{"compound": "19H-carborundum", "measured": "volume 10.34 Å³/atom (diffraction)", "method": "DFT (PBEsol)", "volume [Å³/atom]": 10.4}
{"compound": "cubic barium tin oxide", "method": "DFT (PBE)", "energy of formation [eV/atom]": -2.13}
{"compound": "KNi2Se2 (potassium nickel selenide)", "space_group": "No. 139", "system": "+2% biaxial strain in the (001) plane", "method": "DFT (PBEsol)", "strain normal to the (001) plane [%]": -2.805}
{"compound": "B2 YMg", "measured": "volume 27.20 Å³/atom (diffraction)", "method": "optB86b-vdW", "volume [Å³/atom]": 26.8}
{"compound": "Ta2Nb3N5 (tantalum niobium nitride)", "space_group": "No. 187", "system": "-2.4% biaxial strain in the (0001) plane", "method": "DFT (PBEsol)", "density of states within about 0.2 eV of the Fermi level [states/eV per atom]": 0.073, "energy relative to the unstrained cell [meV/atom]": 32.37, "mean in-plane stress, positive in tension [GPa]": -20.86}
{"compound": "NiAl2", "space_group": "P-3m1", "system": "-2.4% uniaxial strain along [0001]", "method": "EAM (force field)", "lowest optical phonon at the zone centre (negative if imaginary) [cm⁻¹]": 165.6}
{"compound": "cubic antiperovskite Ca3NP", "measured": "volume 21.16 Å³/atom (diffraction)", "method": "DFT (PBE)", "volume [Å³/atom]": 21.1}
{"compound": "ZrWTi2N4 (zirconium tungsten titanium nitride)", "space_group": "No. 164", "method": "DFT (PBEsol)", "density [g/cm³]": 8.613, "mean distance to the nearest neighbour [Å]": 2.153, "lattice constant a [Å]": 2.930, "lattice constant c [Å]": 11.07, "mean distance from the Ti site to its 6 nearest neighbours [Å]": 2.134}
{"compound": "BaCaTi2O6 (barium calcium titanium oxide)", "space_group": "No. 25", "method": "rSCAN", "remark": "doubtful", "hole mass (harmonic mean over directions) [m_e]": 1.397}
{"compound": "PbSbAsO6", "space_group": "No. 149", "method": "DFT-LDA", "theoretical smallest direct gap [eV]": 2.291}
{"compound": "AsVSe4", "space_group": "No. 187", "method": "PBE+D3(BJ)", "density of states within about 0.2 eV of the Fermi level [states/eV per atom]": 0.349, "spin polarisation near the Fermi level [%]": -24.16, "largest spin moment on one atom [μB]": 0.939}
{"compound": "Mg3Zn2O5 (magnesium zinc oxide)", "space_group": "No. 166", "method": "DFT (PBE)", "hole mass (harmonic mean over directions) [m_e]": 1.205}